Computed values

1. GeO$_{8}$Zr$_{3}$ [I-42m], biaxial ε$_{∥}$ = +2.4%, (001) plane: DFT (LDA) mean atomic volume 10.9 Å³/atom [measured: unstrained GeO8Zr3 (I-42m): volume 10.91 Å³/atom (diffraction)]
2. body-centered cubic V, +1.5% biaxial (110) strain at constant perpendicular cell length: PET-MAD-S 1.6 (machine-learned potential) strain energy 4.787 meV per atom, mean biaxial stress (tension positive) 3.826 GPa
3. CN$_{3}$V$_{4}$ [P3m1], external pressure of 3 GPa: DFT-PBE D(E) averaged from about 0.2 eV below to about 0.2 eV above E$_{F}$ 0.733 states/eV per atom
4. ordered Sn$_{0.25}$Si$_{0.75}$O$_{2}$ [R3m]: DFT-PBE computed smallest valence-to-conduction band gap at the same k-point 3.066 eV
5. zero-dimensional perovskite Cs4PbBr6 [R-3c]: PW91 computed band gap E$_{g}$ 3.89 eV [measured: optical gap 3.94 eV (single crystal, 295 K, optical absorption)]
6. CoIr$_{3}$Sb$_{4}$Ti$_{4}$ [P-43m]: MACE-MPA-0 (machine-learned potential) enthalpy of formation -0.70 eV per atom
7. CdSSeSn, 2D slab, lattice fixed to that of SnGeSSe: DFT (LDA) vertical height h between the lowest and highest atoms 2.769 Å
8. BiSc3SeTe5 [Cm]: DFT (LDA) mean atomic volume 28.4 Å³/atom
9. In [P6$_{3}$/mmc]: DFT-PBE lowest ω$_{opt}$(Γ) (< 0 if imaginary) 13.67 cm-1
10. rhombohedral FNdO: CHGNet 0.3.0+D3(BJ) (machine-learned potential) mean atomic volume 14.9 Å³/atom [measured: volume 14.74 Å³/atom (diffraction)]
11. MnP-type FeP, biaxial ε$_{∥}$ = +2%, (001) plane: DFT-r2SCAN (remark: not the ground state) computed band gap E$_{g}$ 0.00 eV
12. ordered GaTe$_{0.25}$Se$_{0.75}$ [P3m1], +2.4% biaxial (0001) strain at constant perpendicular cell length: PBE+D3(BJ) strain energy 9.550 meV per atom, mean biaxial stress (tension positive) 2.318 GPa
13. HfWCSi [R3m], +1% uniaxial strain along [1-100]: DFT-PBEsol D(E) averaged from about 0.2 eV below to about 0.2 eV above E$_{F}$ 0.369 states/eV per atom, mean magnitude of the group velocity on the Fermi surface 3.869 10⁵ m/s, strain energy 0.759 meV per atom, applied uniaxial stress (σ > 0 for tension) 1.902 GPa
14. MoTa [Cmmm]: EAM (force field) mean atomic volume 16.6 Å³/atom
15. Cs$_{4}$GaP$_{4}$V [I222]: SevenNet-0 (machine-learned potential) mean atomic volume 34.7 Å³/atom
16. NiO$_{3}$Sb [R3]: DFT-PBE (remark: doubtful) c-axis length 14.59 Å
17. CdCs$_{2}$O$_{6}$S$_{2}$ [R-3m], external pressure of 1.5 GPa: DFT-PBE computed smallest valence-to-conduction band gap at the same k-point 3.214 eV
18. AlCu$_{3}$Ni$_{2}$ [Pm], biaxial ε$_{∥}$ = -2.4%, (001) plane: DFT-PBE mean atomic volume 11.7 Å³/atom
19. Ga5Sb4As [I-4m2]: rSCAN computed smallest valence-to-conduction band gap at the same k-point 0.266 eV [measured: GaAs0.2Sb0.8 (alloy, F-43m): band gap 0.68 eV (polycrystal, 300 K, optical)]
20. AsKO$_{2}$ [R-3m]: MACE-MPA-0 (machine-learned potential) (remark: without LO-TO splitting) highest-frequency Γ mode without LO–TO splitting 367 cm-1
21. Mo$_{2}$NbReS$_{8}$ [P-6m2]: revPBE (remark: doubtful: it includes the strain energy of another functional's geometry) enthalpy of formation -0.65 eV per atom
22. S$_{4}$Se$_{2}$V$_{3}$ [P-3m1]: PBE+D3(BJ) enthalpy of formation -0.88 eV per atom
23. FeNi$_{2}$Pt$_{3}$ [P2/m], biaxial ε$_{∥}$ = -1.6%, (001) plane: DFT-PBEsol mean atomic volume 12.8 Å³/atom
24. Al2Ga4P3As3 [P1], -3% uniaxial strain along [010]: r²SCAN+D3(BJ)-ATM computed band gap E$_{g}$ 1.31 eV